Calculated properties

Compound & Symmetry & Case & Theory & Remark & Result & measured \\
\hline
FeIn & P6/mmm & magnetic ordering: UUD & WC & - & density of states within about 0.2 eV of the Fermi energy 1.563 states/eV per atom; electron spin polarization in an energy window around EF -0.60 %; largest single-site spin moment (m_max) 1.942 μB; total energy with respect to the ferromagnetically initialised state 261.1 meV per Fe atom & - \\
KTlIn2Cl4 & P2/m & - & DFT-PBEsol & - & mean distance between the potassium site and the 6 closest atoms 3.118 Å & - \\
TaRu & P4/mmm & - & PET-OMat-S (machine-learned potential) & - & volume per atom 16.0 Å3/atom & volume 15.37 Å³/atom (diffraction) \\
WAlO4 & Cmmm & - & DFT (r2SCAN) & - & volume per atom 9.9 Å3/atom & WAlO4 (C2/m): volume 9.78 Å³/atom (diffraction) \\
Ag2PdO2 & Immm & (010) biaxial strain, ε = -2% & DFT-PBEsol & - & lowest zone-center optical phonon frequency (negative if imaginary) 27.63 cm^-1 & - \\
Zr4Ir4Si3Ge & Pm & - & TM & - & density of states within about 0.4 eV of the Fermi energy 0.535 states/eV per atom & - \\
Sr2Cu2O5 & Pbam & -2.4% [100] uniaxial strain & r2SCAN+SOC & - & density of states within about 0.4 eV of the Fermi energy 0.480 states/eV per atom & - \\
Cs2NaGaBr6 & Fm-3m & same cell size and shape as Cs2NaInBr6 & DFT-PBEsol & - & average nearest-neighbor distance 2.873 Å; mean distance between the gallium site and the 6 closest atoms 2.557 Å & - \\
Li2YSbS4 & I-4m2 & - & MACE-MPA-0 (machine-learned potential) & without LO-TO splitting & ω_max(Γ) 269 cm^-1 & - \\
Cu2InAlO4 & P2/m & +1% biaxial strain parallel to (100), zero out-of-plane strain & SevenNet-l3i5 (machine-learned potential) & - & elastic strain energy 2.815 meV atom⁻¹; mean biaxial stress (tension positive) 3.640 GPa & - \\
Nb4Au & Fmmm & +2.4% strain along [001], no Poisson relaxation & DFT (r2SCAN) & - & density of states within about 0.2 eV of the Fermi energy 0.875 states/eV per atom; elastic strain energy 7.051 meV atom⁻¹; uniaxial stress (+ tensile, − compressive) 5.943 GPa & - \\
rutile-type CrO2 & - & - & BEEF-vdW & not the ground state & net magnetic moment μ 0.00 μB/atom & saturation moment per atom 0.677 μB \\
Sr2Ni2As2N & C2/m & -1% [001] uniaxial strain & r2SCAN+rVV10 & - & density of states within about 0.2 eV of the Fermi energy 0.565 states/eV per atom & - \\
C4H6Cl10Si4 & P-1 & - & HSE06+D3 & - & volume per atom 19.9 Å3/atom & volume 18.94 Å³/atom (293 K, diffraction) \\
Zr3TiS8 & R-3m & at p = 1 GPa & HSE06+D3 & - & volume per atom 21.9 Å3/atom & - \\
C14H8N2 & P21 & at p = 1.5 GPa & r2SCAN+D3(BJ) & doubtful: two programs disagree under rVV10 & b-axis length 11.26 Å; ΔV/V0 -8.562 % & C14H8N2 (P21): a = 3.78, b = 11.368, c = 12.089 Å (single crystal, 173 K, single-crystal diffraction, on the paper's own axes) \\
TiPtNi2Si4 & Pm & -3% uniaxial strain along [001], other dimensions held & DFT-PBEsol & - & density of states within about 0.2 eV of the Fermi energy 0.562 states/eV per atom & - \\
SrLiBi & P-6m2 & - & WC & - & E_form -0.78 eV/atom & - \\
α-NiMoO4 & - & (001) biaxial strain, ε = +2.4% & DFT-PBEsol & - & harmonic average of the effective mass of holes over crystal directions 1.330 m0; largest single-site spin moment (m_max) 1.530 μB; elastic strain energy 8.998 meV atom⁻¹; mean biaxial stress (tension positive) 4.873 GPa & unstrained NiMoO4 (C2/m): ordered moment 1.45 μB (for Ni, 1.5 K, neutron powder diffraction) \\
TaNbV2C3 & R3m & - & MACE-MPA-0 (machine-learned potential) & - & Hill-averaged shear modulus GH 78.36 GPa; VRH-averaged elastic modulus E 213.9 GPa; elastic modulus C11 461.5 GPa; elastic modulus C12 165.8 GPa; elastic modulus C13 180.5 GPa; elastic modulus C33 397.6 GPa & - \\
Mn7Pd9 & I4/mmm & at p = 9 GPa & DFT (r2SCAN) & not the ground state & net magnetic moment μ 2.01 μB/atom & - \\
HgZnSTe & R3m & - & B3PW91 & - & volume per atom 27.5 Å3/atom & - \\
RaBi2O6 & P-31m & same cell size and shape as RaSb2O6 & hybrid DFT (HSE06) & - & calculated band gap 3.37 eV & - \\
Gd2Sn2O7 & C2/m & - & DFT (r2SCAN) & - & largest single-site spin moment (m_max) 6.752 μB & Gd2Sn2O7 (pyrochlore, Fd-3m): ordered moment 6 μB (for Gd, 0.1 K, powder neutron diffraction) \\